Computed values

Sc₂GaSn₃ intermetallic [I4₁/amd] was studied in r2SCAN, where its lattice constant a equals 4.155 Å, its lattice constant c equals 30.71 Å, its density equals 6.461 g/cm³, its mean distance to the nearest neighbour equals 2.957 Å and its shortest distance between two atoms equals 2.938 Å.

The Si_O defect (site 3 of 3) in epsilon-molybdic anhydride (substitution level 1/24) was studied in r2SCAN+rVV10, where its lattice constant a equals 3.881 Å, its lattice constant b equals 3.718 Å, its lattice constant c equals 7.215 Å, its mean distance from the doped site to its 2 nearest neighbours equals 1.632 Å and its change in volume per atom equals 1.616 %.

Within r2SCAN, the (001) surface of BaCu2S2 [Pnma] (20.4 Å film) is found to have a mean distance to the nearest neighbour of 2.461 Å, a distance between the film's outermost nuclei of 18.74 Å and a shortest distance between two atoms of 2.211 Å.

the titanium chromium aluminum carbide Ti₂Cr₂AlC₃ [P6₃/mmc] was studied in BLYP (remark: doubtful: it includes the strain energy of another functional's geometry), where its energy of formation equals -0.54 eV per atom.

Within HSE06, a (11-20)-oriented surface of indium manganese gallium fluoride InMnGaF₆ [P312] (8.1 Å thick) is found to have a calculated band gap of 4.68 eV.

The Si_Pt defect in L12 Fe₃Pt [Pm-3m] (substitution level 1/8) was studied in rMS-RPBEl, where its density of states within about 0.4 eV of the Fermi level equals 0.914 states/eV per atom, its spin polarisation near the Fermi level equals -53.10 % and its largest spin moment on one atom equals 2.807 μB.

Within PBEsol, the titanium platinum silicide TiPt₃Si₆ [P3m1] is found to have a lowest optical phonon at the zone centre (negative if imaginary) of 33.59 cm⁻¹.

Pd₃PtCd₂ intermetallic [P4/mmm] was studied in PET-OMat-S (machine-learned potential), where its bulk modulus equals 134 GPa.

A (001)-oriented surface of copper platinum antimonide CuPtSb [Cmce] (12.9 Å thick) was studied in HSE12s, where its calculated band gap equals 0.00 eV.

A (101)-oriented surface of hafnium germanide Hf₂Ge [I4/mcm] (4.1 Å thick) was studied in HSE06, where its calculated band gap equals 0.00 eV. In experiments on bulk Hf2Ge (I4/mcm), the band gap is 0 eV (metallic, no gap).

A (110) slab of Pd₈Cu intermetallic (t_film ≈ 12 Å, surface ∥ parent {100}_cubic, outermost Pd → Ni) was studied in r2SCAN, where its net moment equals 0.45 μB per atom.

A (010)-oriented surface of Ge₃SiC [Cm] (5.5 Å thick) was studied in r2SCAN, where its mean distance to the nearest neighbour equals 2.087 Å, its distance between the film's outermost nuclei equals 4.756 Å and its shortest distance between two atoms equals 1.505 Å.

A (010)-oriented surface of lanthanum ruthenium gallium carbide La₂Ru₂Ga₂C [C2/m] (10.6 Å thick) was studied in r2SCAN+SOC, where its density of states within about 0.2 eV of the Fermi level equals 0.639 states/eV per atom.

Within HISS, the copper manganese zirconium sulfide Cu₂MnZrS₄ [Fmm2] is found to have a calculated widest gap near the Fermi level of 2.759 eV, a calculated gap between filled and empty levels of 2.759 eV and a largest spin moment on one atom of 4.357 μB.

Within r2SCAN, the Ga_Ni defect (next to 4 Ni, 4 Pd and 4 Pt) in FePtPd₂Ni₄ intermetallic [Pmmm] (substitution level 1/16) is found to have a density of states within about 0.4 eV of the Fermi level of 0.839 states/eV per atom, a spin polarisation near the Fermi level of -64.17 % and a largest spin moment on one atom of 3.312 μB.

The S_As defect (site 3 of 6) in indium gallium arsenide In₂GaAs₃ [Pm] (substitution level 1/12) was studied in r2SCAN (remark: doubtful), where its substitution energy equals -0.01 eV.

Within N12, the B_As⁰ defect in Ta₃B₂As [P6₃/mmc] (36-atom supercell, referenced to the pure elements) (remark: doubtful: it includes the strain energy of another functional's geometry) is found to have a defect formation energy of 1.90 eV.

Within r2SCAN, a (100)-oriented surface of SrRhGa₃ intermetallic [I4mm] (10.8 Å thick) is found to have a surface energy of 0.98 J/m².

The (100) surface of SrIn2I4 [C2/m] (18.2 Å film) was studied in r2SCAN, where its surface energy equals 0.05 J/m².

Ti₃TaC₂N₂ [R-3m] was studied in r2SCAN, where its density of states within about 0.2 eV of the Fermi level equals 0.354 states/eV per atom.

Within SCAN+rVV10, the Bᵢ⁰ defect in Sb₃Te₂S [P-3m1] (simulation box of 48 atoms) is found to have a calculated gap between filled and empty levels of 0.000 eV.

The Mn_V⁰ defect (14-fold site) in V₃WMn₄ intermetallic [Pmmm] (simulation box of 32 atoms) was studied in optB88-vdW, where its density of states within about 0.4 eV of the Fermi level equals 0.693 states/eV per atom, its spin polarisation near the Fermi level equals 10.17 %, its net spin moment of the cell equals 3.416 μB and its largest spin moment on one atom equals 2.688 μB.

Within LDA, the Vac_La⁰ defect in lanthanum telluride La₄Te₇ [Cmm2] (simulation box of 33 atoms) is found to have a density of states within about 0.4 eV of the Fermi level of 0.318 states/eV per atom.

Within r2SCAN, the Zr_Nb⁰ defect in zirconium titanium niobium nitride ZrTi₄NbN₆ [P3m1] (48-atom supercell, referenced to the pure elements) (remark: doubtful: the cells may differ in a second way, such as a distortion that only some of them made, so their differences needn't come from the stated change) is found to have a defect formation energy of -1.47 eV.

Within PBEsol, a neutral Ru vacancy in RuGaF6 [R-3] (32-atom cell, from the pure elements) is found to have a defect formation energy of 1.94 eV.

Within r2SCAN, the Nb_Ta defect (next to 10 Co and 2 Rh) in Ta₃RhCo₈ intermetallic [P2/m] (substitution level 1/6) is found to have a density of states within about 0.4 eV of the Fermi level of 0.804 states/eV per atom.

MgY₃Ir₃Zn₂ intermetallic [Amm2] was studied in r2SCAN, where its lattice constant a equals 3.984 Å, its lattice constant b equals 12.29 Å, its lattice constant c equals 7.119 Å, its density equals 9.509 g/cm³, its mean distance to the nearest neighbour equals 2.727 Å and its shortest distance between two atoms equals 2.622 Å.

Within v2-sregTM, the titanium boride Ti₃B₄ [C2/m] is found to have a density of states within about 0.4 eV of the Fermi level of 0.390 states/eV per atom.

An atomically thin sheet of Sb₂SSe₂ [R3m] (3-layer stack) was studied in HSE03 (remark: doubtful), where its ionization potential equals 6.02 eV.

The Mo_Nb defect (site 4 of 4) in tantalum niobium carbide Ta₂Nb₄C₃ [Cm] (substitution level 1/12) was studied in r2SCAN+SOC, where its density of states within about 0.4 eV of the Fermi level equals 0.336 states/eV per atom.

The Vac_O⁰ defect in zinc monoxide (ZnO) [Pbca] (zinc-rich, 32 atoms/cell) was studied in HSE06 (remark: doubtful: it includes the strain energy of another functional's geometry), where its defect formation energy equals 0.92 eV.

The Cl_O defect (site 4 of 6) in calcium lanthanum ruthenium oxide Ca₂LaRuO₆ [Pc] (substitution level 1/24) was studied in r2SCAN (remark: not the ground state), where its net spin moment of the cell equals 11 μB and its largest spin moment on one atom equals 1.788 μB.